rhombohedral Li2HfMoO6 (R3, no. 146) was studied in PBE, where its hole conductivity effective mass (directional harmonic mean) equals 2.103 mₑ.

Ca6MgTl (R-3m) (+3% biaxial strain in the (0001) plane) was studied in PBEsol, where its V/N equals 34.8 Å3/atom.

Within PET-OMAD-S (machine-learned potential), orthorhombic PdAuSb8 (C222, no. 21) is found to have an E_form of 0.01 eV per atom.

Within optB88-vdW, purple plague (AuAl2) (Fm-3m) (-1% uniaxial strain along [111]) is found to have a V/N of 19.0 Å3/atom. In the lab, unstrained AuAl2 (Fm-3m) shows a volume of 18.00 Å³/atom (diffraction).

orthorhombic As (Cmce, no. 64) (at p = 0.5 GPa) was studied in PBE+D3(BJ), where its mean density of states in a window of roughly ±0.2 eV centred on EF equals 0.095 states/eV per atom.

Within PBE, W7Mo (P-4m2) (+1.6% uniaxial strain along [001], other dimensions held) is found to have a mean density of states in a window of roughly ±0.2 eV centred on EF of 0.329 states/eV per atom, a strain energy of 7.166 meV per atom and a tension-positive uniaxial stress of 8.805 GPa.

cubic Na6AsPO8 (P23, no. 195) was studied in PBEsol, where its CBM effective mass equals 0.46 mₑ.

rutile NbO2 was studied in PBEsol, where its density equals 5.941 g/cc, its mean nearest-neighbor separation equals 2.011 Å, its unit-cell parameter a equals 4.918 Å, its length of lattice vector c equals 2.887 Å and its shortest interatomic distance involving Nb equals 2.011 Å. Experimentally, it has a density of 5.9 g/cm³ (rutile type) and a = 4.846, c = 3.031 Å (rutile, high-temperature form).

Within PBEsol, a two-dimensional crystal of Hf3ZrSe8 (uniaxial strain of +6% parallel to the shortest primitive vector) is found to have a VBM depth below vacuum of 5.65 eV.

Within HSE06@PBE, SnGe3Si2N8 (Pm) (+3% biaxial strain in the (001) plane) is found to have a calculated direct gap Eg,dir of 3.363 eV.

monoclinic WMo3S2Se6 (Cm, no. 8) (biaxially strained by -1.5% in the (100) plane) was studied in PET-MAD-S 1.6+D3(BJ) (machine-learned potential), where its strain energy equals 6.725 meV per atom and its avg. in-plane stress (+ = tension) equals -3.546 GPa.

rhombohedral Bi2FeAlO6 (R3, no. 146) (biaxially strained by +0.75% in the (0001) plane) was studied in LDA, where its largest local magnetic moment (spin contribution) equals 4.085 Bohr magnetons.

Within PBEsol, monoclinic SnSiO4 (P21/c, no. 14) (biaxially strained by -2.4% in the (001) plane) is found to have a hole conductivity effective mass (directional harmonic mean) of 1.375 mₑ, a strain energy of 16.00 meV per atom and an avg. in-plane stress (+ = tension) of -10.88 GPa.

rhombohedral BiIn2GaSe6 (R3, no. 146) was studied in PBE0@PBE, where its calculated VBM–CBM gap equals 1.74 eV.

antifluorite K2Se (Fm-3m, no. 225) was studied in LDA, where its CBM effective mass equals 0.30 mₑ.

trigonal MoSTe (P3m1, no. 156) ((0001) biaxial strain, ε∥ = +1.5%, ε⊥ = 0) was studied in rev-vdW-DF2, where its mean nearest-neighbor separation equals 2.568 Å, its shortest S–X distance (X in the first shell) equals 2.442 Å and its largest S–ligand distance in the first coordination shell equals 2.470 Å.

Within PET-OMat-S (machine-learned potential), orthorhombic LiCr3O8 (Pnnm, no. 58) (uniaxial ε_[001] = +2%, ε⊥ = 0) (remark: not the ground state) is found to have a strain energy of 2.523 meV per atom and a tension-positive uniaxial stress of 3.195 GPa.

monoclinic Si4CSn3 (Pm, no. 6) (under uniaxial strain of +0.8% in the [100] direction) was studied in PBEsol, where its V/N equals 21.6 Å3/atom.

Within HSE06@PBE, orthorhombic Ta2O5 (Pmmn, no. 59) is found to have a calculated VBM–CBM gap of 4.00 eV. Experiment gives Ta2O5 (phase not stated) a band gap of 4.0 eV (n-type).

Cs2AgSbCl6 double perovskite was studied in r²SCAN, where its hole conductivity effective mass (directional harmonic mean) equals 0.411 mₑ.

cubic SnBr4 (P-43m, no. 215) was studied in r2SCAN+D3(BJ), where its density equals 3.995 g/cc, its mean nearest-neighbor separation equals 2.456 Å, its unit-cell parameter a equals 5.669 Å and its average distance from the Br site to its first coordination shell equals 2.456 Å. When SnBr4 (P21/c) is measured, the density is 3.7 g/cm³ (298 K).

Within r2SCAN+rVV10, hexagonal Sc2AlP3 (P-6m2, no. 187) (at p = 2.5 GPa) is found to have a mean density of states in a window of roughly ±0.2 eV centred on EF of 0.159 states/eV per atom.

hexagonal Ni2SeS (P-6m2, no. 187) was studied in PBE, where its V/N equals 14.5 Å3/atom.

hexagonal TiSi2C3 (P63mc, no. 186) was studied in PET-MAD-S 1.6 (machine-learned potential), where its elastic tensor component C44 equals 81.34 GPa, its Voigt-Reuss-Hill Poisson ratio ν_VRH equals 0.236, its longitudinal wave velocity of the polycrystalline aggregate equals 10.11 km s⁻¹, its speed of sound (shear waves, polycrystal) equals 5.943 km s⁻¹ and its Debye temperature from elastic constants equals 875.8 K.